First-principles data

BaScAgTe2Se in Cmcm was studied in DFT-PBEsol, where its directionally averaged hole effective mass (harmonic mean) equals 0.271 m₀, its Hill shear modulus equals 26.27 GPa, its Young's modulus (Voigt–Reuss–Hill average) equals 66.46 GPa, its frequency of the highest optical mode at Γ in the computed cell equals 215.0 cm⁻¹, its E_mix (ref. BaScAgSe3 and BaScAgTe3, both Cmcm) equals -0.303 meV per atom and its polycrystalline Poisson's ratio ν (Hill average) equals 0.265.
CaMn2Si2N in I4/mmm was studied in PBEsol+DMFT (remark: not the ground state), where its theoretical bandgap energy equals 0.00 eV.
wurtzite GaAs ([0001]–[11-20] shear strain: +2.25%) was studied in PET-MAD-S 1.6 (machine-learned potential) (remark: without LO-TO splitting), where its highest optical phonon frequency at Γ equals 261 cm⁻¹. When GaAs (P63mc) is measured, the highest zone-centre phonon is 267 cm⁻¹ (nanostructure, Raman scattering at room temperature).
CuIn2 in Fm-3m was studied in PET-OMAD-S (machine-learned potential) (remark: without LO-TO splitting), where its highest optical phonon frequency at Γ equals 154 cm⁻¹.
ZrTiCu in P4/nmm was studied in DFT-HSE06, where its theoretical bandgap energy equals 0.00 eV.
ZnAgAsO4 in Cmcm was studied in MACE-MPA-0+D3(BJ) (machine-learned potential), where its lowest q = 0 optical phonon frequency ν_opt (minus sign if imaginary) equals -36.70 cm⁻¹.
Within HISS, Ta4Nb2C5N in Cm is found to have a mean density of states in a window of roughly ±0.4 eV centred on E_F of 0.491 states/eV per atom and an E_mix (ref. Ta2NbN3 and Ta2NbC3, both Amm2) of 0.819 meV per atom.
CaZn2GaSi in I4mm (on the lattice of SrZn2GaSi) was studied in r2SCAN+SOC, where its theoretical bandgap energy equals 0.00 eV.
chalcopyrite BeSnAs2 in I-42d was studied in sX-LDA, where its theoretical minimum direct band gap equals 1.274 eV.
Within DFT-PBEsol, Zn2PN3 in Cmc21 (-2% uniaxial strain along [100]) is found to have a theoretical minimum direct band gap of 3.298 eV.
Within DFT-PBEsol, MgHfIr2 in Fm-3m is found to have a lowest q = 0 optical phonon frequency ν_opt (minus sign if imaginary) of 155.4 cm⁻¹.
KBr3 in R-3m was studied in DFT-PBEsol, where its mean atomic volume equals 46.2 Å3/atom.
Within HSE06+D3, SiH3Br in Cmc21 (under 1 GPa pressure) is found to have a theoretical bandgap energy of 5.98 eV.
Within DFT-HSE06, Ba2LaTaO6 in R-3 is found to have a lattice constant a of 6.141 Å, a c lattice constant of 14.79 Å, a density of 7.120 g/cm^3, a mean nearest-neighbor separation of 2.179 Å, a minimum distance from Ba to its nearest neighbors of 2.707 Å and a first-shell Ba bond distance (max.) of 2.707 Å.
Within MACE-MPA-0 (machine-learned potential), MnFePdGa in F-43m is found to have a heat of formation of -0.20 eV per atom.
Within DFT-r2SCAN, KLiSnS2 in C2/m is found to have a lowest q = 0 optical phonon frequency ν_opt (minus sign if imaginary) of 34.41 cm⁻¹.
Within PBEsol+D3(BJ)-ATM, AgI in Cmme (remark: doubtful: it relaxed to a cell whose proportions differ from the given one's by over 8%) is found to have a theoretical bandgap energy of 1.60 eV. Experiment gives AgI (phase not stated) a band gap of 2.8 eV (298 K).
Within BLYP, InBN2 in P-4m2 (+1.5% isotropic strain within the (110) plane) is found to have a theoretical bandgap energy of 0.83 eV.
Within DFT (LDA), Pd3Cu5 in Cmmm (+1.6% [001] uniaxial strain) is found to have a theoretical bandgap energy of 0.00 eV.
Zn3S2Se in P63mc was studied in r2SCAN+D3(BJ)-ATM, where its theoretical minimum direct band gap equals 2.229 eV.
Within PET-OMAD-S (machine-learned potential), TiAl5 in R-3c is found to have a heat of formation of -0.21 eV per atom.
TiGeO4 in I-4m2 (+2.4% isotropic strain within the (001) plane) was studied in PBEsol+SOC (remark: doubtful), where its effective mass of electrons equals 1.02 m₀.
B20 RuGe in P213 (-1% uniaxial strain along [111]) was studied in DFT-PBEsol (remark: doubtful: the gap is so narrow that the bands may be crossed or inverted), where its theoretical minimum direct band gap equals 0.245 eV. Experimentally, unstrained RuGe (B20 cubic, P213) has a band gap of 0.15 eV (ceramic, electrical resistivity).
Within DFT (LDA), Ta3AlC2 in P63/mmc is found to have a mean density of states in a window of roughly ±0.4 eV centred on E_F of 0.198 states/eV per atom.
BiNbO4 in C2/c was studied in DFT-PBEsol, where its heat of formation equals -2.17 eV per atom.
CaLaIn4 in Imm2 was studied in DFT-r2SCAN, where its lattice constant a equals 4.812 Å, its unit-cell edge length b equals 7.658 Å, its c lattice constant equals 9.091 Å, its density equals 6.327 g/cm^3, its mean nearest-neighbor separation equals 3.085 Å and its minimum distance from Ca to its nearest neighbors equals 3.431 Å.
Within HSE06+BSE, ordered Hf0.5Zr0.5O2 in P-4m2 (under 10 GPa pressure) is found to have a binding energy of the first direct exciton of 0.392 eV, a lowest optically allowed excitonic transition energy of 5.385 eV and an index of refraction n at a wavelength of 589 nm accounting for electron-hole attraction of 2.340.
Within DFT-r2SCAN, Mn3FeNi2 in P4/mmm (+3% equibiaxial strain in (110), other strain components zero) (remark: without LO-TO splitting) is found to have a highest optical phonon frequency at Γ of 288 cm⁻¹.
Within vdW-DF3-opt2, TiRu2 in P-6m2 (constrained to the MoRu2 lattice) is found to have a mean density of states in a window of roughly ±0.2 eV centred on E_F of 1.150 states/eV per atom.
Mg4GeSe2S3 in Cm was studied in DFT-HSE06, where its effective mass of electrons equals 0.13 m₀.
Within DFT-HSE06, CdPb3Sn2S6 in Pm (under 3 GPa pressure) is found to have a theoretical bandgap energy of 0.00 eV.
ZnGa2Te2Se2 in C2 was studied in PBE0, where its Debye temperature from elastic constants equals 230.1 K.